According to DFT-r2SCAN, CuPt2Te2 [R-3m] has a magnetization M of 0.00 μB per atom.

At the DFT-r2SCAN level, the (10-11) surface of eta-MgZn2 [P63/mmc] shows a surface formation energy of 1.03 J/m2.

At the r2SCAN+rVV10 level, NdAgCl4 [P3] shows an atomic volume of 22.5 A^3/atom.

At the DFT-HSE06 level, Pt3Se2S4 [P3m1] shows a calculated band-gap energy of 0.76 eV.

According to DFT-r2SCAN, the CoNiZnGa5 (111) surface [Pmn21] (remark: on the CoGa2 side of (111), next to Co) has a dissociation barrier of adsorbed H2 (r2SCAN) of 0.08 eV, a H2 dissociation TS energy (r2SCAN) of -0.81 eV and an energy of dissociatively adsorbed H2 with adjacent fragments, using the r²SCAN functional of -0.84 eV.

At the r2SCAN+U level, NiAl2TiO6 [R3] shows a density ρ of 4.59 g/cm3 and an energy above the convex hull of competing phases of 38 meV/atom.

According to TASK, Zr2TeO6 [P21/c] has a calculated band-gap energy of 4.17 eV.

At the DFT-r2SCAN level, ZnGa2SnN4 [Cmc21] shows an atomic volume of 12.4 A^3/atom.

According to r2SCAN+rVV10, As2SeS2 [P21/c] has a calculated band-gap energy of 1.23 eV. In experiments on As2SeS2 (amorphous), the optical gap is 2.1 eV.

According to r2SCAN+rVV10, α-RhBi2 has a density ρ of 11.78 g/cm3, an energy above the convex hull of competing phases of -49 meV/atom, a cohesive energy (E_coh) of 3.84 eV atom⁻¹ and a N(E_F) of 0.16 per eV per atom. In experiments on RhBi2 (P21/c), the density is 11.86 g/cm³ (arsenopyrite, 298 K).

According to the study of adsorption in HSE06 (starting from r2SCAN's structures), the Ba2Ag2NiO2Se2 (105) surface [I4/mmm] has an energy of adsorption of CO from the Heyd–Scuseria–Ernzerhof (HSE06) functional of -1.27 eV.

According to r2SCAN+rVV10, Ca20PbHgSn6As6Se18 [P-31m] has an E_form of -1.71 eV atom⁻¹.

At the DFT-r2SCAN level, Ba2Sr2Ga2TiTeO12 [R-3m] shows an E_form of -2.61 eV atom⁻¹.

According to r2SCAN+rVV10, SrSeO3 [P21/c] has an atomic volume of 15.6 A^3/atom. As measured, SrSeO3 (P21/m) has a volume of 15.29 Å³/atom (295 K, diffraction).

According to DFT-r2SCAN, LiCa2Ni2 [R-3m] has an energy above the convex hull of competing phases of 38 meV/atom and a N(E_F) of 0.61 per eV per atom.

According to DFT-r2SCAN, MnP-type PtGe [Pnma] has a K_0 of 160 GPa.

At the DFT-HSE06 level, CaPbTe2 [I41/amd] shows a calculated direct gap E_g^dir of 1.93 eV and a calculated band gap including spin-orbit coupling of 1.14 eV.

According to DFT-r2SCAN, the HfNi3 (100) surface [Pm-3m] (nonmagnetic calculation) has a surface formation energy of 2.43 J/m2.

At the r2SCAN+rVV10 level, the KCu2Au3 (30-31) surface [P6/mmm] shows a work function Φ of 3.97 eV.

At the DFT-HSE06 level, C53O [F-43m] shows an E_form of 0.19 eV atom⁻¹.

At the DFT-HSE06 level, In2Mo3O12 [Pbcn] shows a calculated direct gap E_g^dir of 5.52 eV.

At the DFT-PBEsol level, the (0001) surface of LaPdPt2 [R-3m] shows a work function Φ of 2.97 eV.

According to r2SCAN+rVV10, Rb3InSb2 [Ibam] has a modulus of rigidity (G) of 7 GPa and an elastic modulus of 18 GPa.

According to r2SCAN+rVV10, CuInSe2 [Pbam] has a density ρ of 5.78 g/cm3 and a cohesive energy (E_coh) of 3.45 eV atom⁻¹. When CuInSe2 (I-42d) is measured, the cohesive energy is 3.239 eV per atom (mass spectrometry). When CuInSe2 (chalcopyrite, I-42d) is measured, the density is 5.77 g/cm³.